{"compound": "Sn4SiGe5", "space_group": "Cm, No. 8", "method": "PET-OMat-S (machine-learned potential)", "cell volume per atom [Å3/atom]": 28.1}
{"compound": "RuDySi3", "space_group": "I4mm, No. 107", "method": "MACE-MPA-0 (machine-learned potential)", "cell volume per atom [Å3/atom]": 17.3}
{"compound": "AlAg2Y3", "space_group": "P-3m1, No. 164", "method": "DFT-LDA", "cell volume per atom [Å3/atom]": 22.2}
{"compound": "MoTa", "space_group": "Fd-3m, No. 227", "method": "PET-OMAD-S (machine-learned potential)", "cell volume per atom [Å3/atom]": 16.3}
{"compound": "ZrAgScS4", "space_group": "Imma, No. 74", "method": "DFT (PBEsol)", "cell volume per atom [Å3/atom]": 21.3}
{"compound": "Ge4SF6", "space_group": "R3, No. 146", "system": "at 1.5 GPa", "method": "DFT-LDA", "cell volume per atom [Å3/atom]": 14.8}
{"compound": "Ag2H6As2IBr", "space_group": "Pm", "method": "optB88-vdW", "cell volume per atom [Å3/atom]": 18.9}
{"compound": "SiC", "space_group": "P-6m2, No. 187", "system": "[11-20] axis strained uniaxially by -0.5%", "method": "rev-vdW-DF2", "cell volume per atom [Å3/atom]": 13.8, "experiment": "unstrained SiC (R3m): volume 10.36 Å³/atom (diffraction)"}